Simulation summary

Formula, Symmetry, System, Theory, Remark, Result, experiment
AlNbO4 (aluminum niobate), Pnc2, -, WC, -, calculated direct band gap 3.348 eV, -
Al3B3N5P, P3m1, -, TPSS, -, calculated energy band gap 0.41 eV, -
MoRuN2, C2/c, -, DFT-PBE, "doubtful: the cells may differ in a second way, such as a distortion that only some of them made, so their differences needn't come from the stated change", cell volume per atom 9.9 Å^3/atom, -
TaMoO4, P2_1/c, -, MACE-MPA-0 (machine-learned potential), -, arithmetic mean of the Voigt and Reuss shear moduli 104.4 GPa; VRH Young's modulus 271.4 GPa, -
Co2Pd, Cmcm, no spin, DFT-PBE, -, cell volume per atom 12.2 Å^3/atom, -
ordered Sn0.25Ge0.5Si0.25O2, C2/m, +0.5% [001] uniaxial strain, DFT-PBEsol, -, cell volume per atom 9.7 Å^3/atom, -
AlBAs2, Cmm2, -, rev-vdW-DF2, -, density of states N(E) averaged over approximately E_F ± 0.2 eV 0.087 states/eV per atom, -
Rb6BiAs, P4/mmm, -, DFT-PBE, doubtful, arithmetic mean of the Voigt and Reuss shear moduli 4.67 GPa; VRH Young's modulus 12.07 GPa; elastic stiffness constant C11 19.29 GPa; elastic stiffness constant C12 0.96 GPa; elastic stiffness constant C13 8.67 GPa; elastic stiffness constant C33 12.34 GPa, -
BaFe2PAs, I4mm, "biaxial ε_∥ = +1.5%, (110) plane", DFT-PBEsol, -, lattice parameter a 3.846 Å; unit cell dimension c 12.45 Å; density 6.403 g/cm³; mean nearest-neighbour distance 2.434 Å; min. Ba–1NN distance 3.321 Å; distance from barium to the furthest atom in its first coordination sphere 4.276 Å, -
CaIrO3, Cmcm, -, DFT-PBEsol, doubtful, magnetic moment per atom 0.09 μ_B/atom, "saturation moment per atom 0.008 μB (polycrystal, 5 K, SQUID magnetometry)"
InAuO, Cmme, under 6 GPa pressure, DFT-PBEsol, -, lattice parameter a 6.106 Å; unit-cell edge length b 8.600 Å; unit cell dimension c 4.005 Å; density 10.35 g/cm³; mean nearest-neighbour distance 2.094 Å, -
Ru3Ge, Pm-3m, -, BLYP, doubtful, magnetic moment per atom 0.20 μ_B/atom, -
Ba2TiZrO6, P4/mmm, -1% uniaxial strain along [100], rigid-ion Morse (force field), -, energy relative to the unstrained structure 1.157 meV per atom; stress along the uniaxial loading direction (positive for tension) -2.691 GPa, -
TiWO5, I4mm, -, DFT-r2SCAN, -, calculated energy band gap 1.08 eV, -
SrBi2Te4, -, sheet, vdW-DF-C09, -, ionization energy 5.63 eV, -
ordered Ge0.5SiSn0.5C, Imm2, under 3 GPa pressure, DFT-r2SCAN, -, lattice parameter a 3.184 Å; unit-cell edge length b 3.539 Å; unit cell dimension c 15.69 Å; density 5.100 g/cm³; mean nearest-neighbour distance 2.008 Å, -
ordered Sn1.5Ge1.5N4, R3, -, DFT-PBEsol, -, cell volume per atom 13.0 Å^3/atom, -
CdPbPSb, R3m, -, RPBE, -, density of states N(E) averaged over approximately E_F ± 0.2 eV 0.462 states/eV per atom; mean Fermi speed 3.973 10⁵ m/s, -
ScYGaN3, P3m1, -, DFT-PBEsol, -, formation energy per atom -1.30 eV/atom, -
ordered NaTa0.5Nb0.5O3, R3, "ε_biax = +2% in the (0001) plane, all other strains zero", HSE06@PBE, -, calculated direct band gap 6.137 eV, -
LaBiAl2O6, P4/mmm, -, DFT-PBE, -, calculated energy band gap 2.89 eV, -
LuLaTe6, Amm2, -2.4% uniaxial strain along [100], PBE+D3(BJ), -, density of states N(E) averaged over approximately E_F ± 0.2 eV 0.242 states/eV per atom; energy relative to the unstrained structure 2.451 meV per atom; stress along the uniaxial loading direction (positive for tension) -1.288 GPa, -
wurtzite gallium arsenide, -, -, GFN1-xTB (tight binding), -, "arithmetic mean of the Voigt and Reuss shear moduli 30.10 GPa; VRH Young's modulus 76.55 GPa; total energy per atom referenced to the zinc-blende (B3) structure 4.44 meV per atom; ν (Hill average) 0.271; theoretical Vickers hardness (H_v, empirical model) 4.546 GPa; polycrystalline longitudinal elastic wave velocity v_l 4.385 km/s", "GaAs (F-43m): shear modulus 46.6 GPa, Young's modulus 119 GPa (single crystal), Knoop hardness 7.5 GPa, longitudinal speed of sound 5.24 km/s; GaAs (sphalerite, F-43m): Poisson's ratio 0.29"
MgSnO2, P2_1/m, -, r2SCAN+D3(BJ), -, formation energy per atom -2.04 eV/atom, -
alpha-Ga2O3, R-3c, -, GW (G0W0@PBE), -, calculated direct band gap 4.303 eV, smallest direct gap 5.3 eV (α (corundum))
scheelite-type cerium arsenate, -, -, DFT-r2SCAN, -, calculated energy band gap 0.68 eV, -
Ti2NbMoN4, P3m1, -, DFT-PBE, -, lattice parameter a 2.898 Å; unit cell dimension c 11.18 Å; density 6.954 g/cm³; mean nearest-neighbour distance 2.152 Å; min. Mo–1NN distance 2.150 Å; distance from molybdenum to the furthest atom in its first coordination sphere 2.160 Å, -
ZrGe3O8, C222, -, DFT-PBEsol, -, formation energy per atom -2.08 eV/atom, -
TaMn6Al3As3, P-6m2, -3.6% biaxial strain in the (0001) plane, DFT-PBEsol, -, lattice parameter a 4.780 Å; unit cell dimension c 8.329 Å; density 8.225 g/cm³; mean nearest-neighbour distance 2.461 Å; min. Ta–1NN distance 2.723 Å; distance from tantalum to the furthest atom in its first coordination sphere 3.136 Å, -
ordered W0.5Mo0.5Se2, -, "sheet, fixed WMoS4 cell", HSE06@PBE, -, electron affinity χ 3.31 eV, -
LaVO3 (lanthanum vanadite), Pnma, treated as non-magnetic, r2SCAN+rVV10, -, density of states N(E) averaged over approximately E_F ± 0.4 eV 0.668 states/eV per atom, -
Na4SnO4 (sodium orthostannate), P-1, -2% [001] uniaxial strain, DFT-PBE, -, energy relative to the unstrained structure 1.111 meV per atom; stress along the uniaxial loading direction (positive for tension) -1.031 GPa, -